Calculated properties

## Ni-Cu-Sn compound NiCu<sub>4</sub>Sn in F-43m
PET-OMat-S (machine-learned potential) results
remark: without LO-TO splitting
highest Γ-point phonon frequency: 353 cm^-1

## Zn5S3Te2 in C2
PET-OMAD-S (machine-learned potential) results
mean atomic volume: 22.4 Å³/atom

## Cu2O in Pn-3m
PET-OMat-S (machine-learned potential) results
mean atomic volume: 13.1 Å³/atom
experiment: volume = 12.97 Å³/atom (diffraction)

## Sn<sub>2</sub>GeSiO<sub>8</sub> in Imm2
PBE0 results
calculated electronic band gap: 4.30 eV

## wurtzite MgSe in P6<sub>3</sub>mc, +0.75% strain applied along the [11-20] axis
GLLB-SC results
calculated lowest direct bandgap: 4.983 eV
experiment: unstrained MgSe (zincblende, F-43m): band gap = 4.0 eV

## aluminum bismuth selenide (AlBiSe) in P2<sub>1</sub>/m, +1.2% strain applied along the [010] axis
LDA results
remark: without LO-TO splitting
highest Γ-point phonon frequency: 385 cm^-1

## B19 TiAu in Pmma, (100) in-plane biaxial strain of -2%
PET-OMat-S (machine-learned potential) results
mean atomic volume: 16.7 Å³/atom
experiment: unstrained TiAu (Pm-3m): volume = 17.23 Å³/atom (diffraction)

## ordered Si<sub>0.3</sub>Ge<sub>0.7</sub> in R3m
HSE06 results
calculated lowest direct bandgap: 1.141 eV

## MgHgO2 in C2/c
PBEsol+D3(BJ) results
calculated electronic band gap: 1.70 eV

## magnesium beryllium zinc telluride (MgBeZn<sub>2</sub>Te<sub>4</sub>) in R3m
PET-OMAD-S (machine-learned potential) results
VRH shear modulus G: 20.52 GPa
E<sub>VRH</sub>: 53.62 GPa
elastic constant C<sub>11</sub>: 76.14 GPa
elastic constant C<sub>12</sub>: 30.57 GPa
elastic constant C<sub>13</sub>: 28.38 GPa
elastic constant C<sub>33</sub>: 90.15 GPa

## titanium copper germanide (TiCuGe) in P4/nmm
SevenNet-l3i5 (machine-learned potential) results
mean atomic volume: 14.9 Å³/atom

## niobium tungsten selenide (NbWSe<sub>4</sub>) in P2/m, lattice fixed to that of NbWS<sub>4</sub>
rVV10 results
average distance from each atom to its closest neighbor: 2.569 angstrom
⟨d⟩ from the Se site to its 3 NNs: 2.577 angstrom